MgZnGeO4 (Cmc21); r²SCAN+D3(BJ); calculated band gap: 2.93 eV
KNa2P (Pmmn, no. 59); HSE03; calculated band gap: 0.72 eV
ordered Cd0.4Hg0.6S (R3m, no. 160); HISS; calculated band gap: 1.35 eV
Sr2TlInCl2Br4 (Pm, no. 6); WC; calculated band gap: 2.87 eV
BTe (Fmm2); r²SCANh; calculated band gap: 2.05 eV
MgZn3Se4 (P-43m); Hartree-Fock; calculated band gap: 9.11 eV
SnPbGe3Si3 (Pm, no. 6), +0.8% equibiaxial strain in (001); WC; calculated band gap: 0.00 eV
Mg2PbSe4 (I-42m); r²SCAN+SOC; calculated band gap: 1.07 eV
Cd3Se2Te (Pmm2); evGW@r²SCAN; calculated band gap: 1.43 eV
normal spinel MgAl2O4, +1.2% uniaxial deformation along [111]; LDA; calculated band gap: 5.20 eV
MgCdS2 (P3m1); r²SCANh; calculated band gap: 3.08 eV
AuCd4 (I4/mmm, no. 139); r²SCAN+SOC; calculated band gap: 0.00 eV
AsTe2 (C2/m), +1.5% shear strain between [001] and [010]; HISS; calculated band gap: 0.00 eV
YBiV2O8 (I-4m2, no. 119); HSE06; calculated band gap: 4.02 eV [experimental value: Bi0.5Y0.5VO4 (alloy, I41/amd): band gap = 2.7 eV (diffuse reflectance onset)]
Ca2ZnAs2 (Cmc21, no. 36); r2SCAN; calculated band gap: 1.24 eV
Li2H6PtO6 (P-3, no. 147), -0.75% equibiaxial strain in (0001); rVV10; calculated band gap: 2.46 eV